Computed values

Compound, Space group, System, Functional, Remark, Result, lab value
MnFe₂PtCo₂, "Cmmm, #65", -, PET-OMat-S (machine-learned potential), -, volume 12.7 Å³/atom, -
VSn₃S₂Se₆, "P2/m, #10", -, rev-vdW-DF2, -, density 5.464 g/cm³; mean distance to the nearest neighbour 2.584 Å; lattice constant a 5.859 Å; lattice constant b 3.701 Å; lattice constant c 13.24 Å; β of the conventional cell 90.17 °, -
RuNi₆Ag₃, "P3m1, #156", -, DFT (r2SCAN), -, formation energy 0.24 eV/atom, -
Mo3Si5Ge, C2, -, hybrid DFT (HSE06), -, calculated band gap 0.48 eV, -
Pd₇PbP₂, "I4/mmm, #139", -1.2% biaxial strain in the (001) plane, MS-B86bl, doubtful, density of states within about 0.2 eV of the Fermi level 0.423 states/eV per atom, -
HfTi₂CrC₄, "C2/m, #12", -, SOGGA, doubtful: it includes the strain energy of another functional's geometry, formation energy -0.59 eV/atom, -
Pd6Si, P4/mmm, at 4 GPa, DFT (r2SCAN), -, change in volume -2.101 %, -
Pt2Al3, P-3m1, +2.4% uniaxial strain along [0001], DFT (PBEsol), -, "density of states within about 0.2 eV of the Fermi level 0.170 states/eV per atom; energy relative to the unstrained cell 6.871 meV/atom; uniaxial stress, positive in tension 5.672 GPa", -
γ-GaSe, -, +1.5% uniaxial strain along [11-20], HSE06+D3, -, volume 25.2 Å³/atom, unstrained GaSe (P63/mmc): volume 24.13 Å³/atom (diffraction)
AgAu3Ge, C2/c, -, DFT (r2SCAN), without LO-TO splitting, highest zone-center phonon frequency 147 cm-1, -
ZrTiSn₂Se₂, "P4mm, #99", at 1 GPa, DFT (PBEsol), -, density of states within about 0.2 eV of the Fermi level 0.405 states/eV per atom, -
Au₇Ag, "Fm3̄m, #225", -, DFT (r2SCAN), -, formation energy -0.03 eV/atom, -
SnCd₅S₂Se₄, "C2/m, #12", on the lattice of SnGe5S2Se4, DFT (r2SCAN), -, mean distance to the nearest neighbour 2.768 Å; mean distance from the Cd site to its 6 nearest neighbours 2.840 Å, -
Hf3RuRh2, P4/mmm, -, PBEsol+SOC, -, density of states within about 0.2 eV of the Fermi level 0.753 states/eV per atom, -
YPdGeSi, "Cmcm, #63", "+1.5% biaxial strain in the (010) plane, other dimensions held", MS0, -, density of states within about 0.2 eV of the Fermi level 0.293 states/eV per atom, -
Pt₈Al, "I4/mmm, #139", -, PET-MAD-S 1.6 (machine-learned potential), -, volume 15.1 Å³/atom, -
Y₂Pb, "P4/nmm, #129", on the lattice of Y2Sb, hybrid DFT (HSE06), -, bulk modulus 72 GPa, -
ordered Sn₀.₂Ge₀.₈Se, "Immm, #71", -, DFT (LDA), doubtful: it includes the strain energy of another functional's geometry, formation energy -0.26 eV/atom, -
Ni₆Ag₂Sn₄BiSb, "P1, #1", -, DFT (r2SCAN), -, volume 17.7 Å³/atom, -
BaIrPb, "P4/nmm, #129", -, PET-MAD-S 1.6 (machine-learned potential), without LO-TO splitting, highest zone-center phonon frequency 136 cm-1, -
rutile NiF₂, -, -, DFT (LDA), -, volume 10.4 Å³/atom, volume 11.11 Å³/atom (diffraction)
YTaBi2O8, Imm2, -, DFT (PBEsol), -, bulk modulus 157 GPa, -
L12 Pt₃In, "Pm3̄m, #221", -0.8% uniaxial strain along [110], DFT (r2SCAN), -, volume 16.2 Å³/atom, unstrained Pt3In (Pm-3m): volume 15.86 Å³/atom (diffraction)
Sr₃MgO₄, "Pm3̄m, #221", -, HSE03, -, calculated band gap 3.22 eV, -
Mo2TiVSe8, Pmm2, -, HSE06+D3(BJ), -, formation energy -0.81 eV/atom, -
NbI₅, "P1̄, #2", at 6 GPa, HSE06+D3(BJ), -, calculated band gap 0.77 eV, NbI5 (phase not stated) at ambient pressure: band gap 1.0 eV
ZrNH, "P4₂/mmc, #131", -, SevenNet-l3i5 (machine-learned potential), -, volume 10.8 Å³/atom, -
51R-SiC, -, -, SevenNet-l3i5 (machine-learned potential), -, volume 10.5 Å³/atom, "volume 10.34 Å³/atom (51-layer polytype, diffraction)"
Nb₂Cr₃Mo, "R3̄m, #166", -, hybrid DFT (HSE06), -, formation energy 0.57 eV/atom, -
β-InSe, "P6₃/mmc, #194", +1% uniaxial strain along [0001], GW (G₀W₀@HSE06), -, calculated smallest direct gap 1.640 eV, "InSe (P63/mmc): band gap 1.34 eV (as the energy of the lowest free exciton, at 17 K, by optical absorption, on a single crystal)"
Co₃Ni₃GeSi₅, "Pmm2, #25", -, PET-OMat-S (machine-learned potential), -, bulk modulus 172 GPa, -
Ba₂CoOsO₆, "I4/mmm, #139", -, DFT (PBEsol), not the ground state, net magnetic moment 0.39 μB/atom, -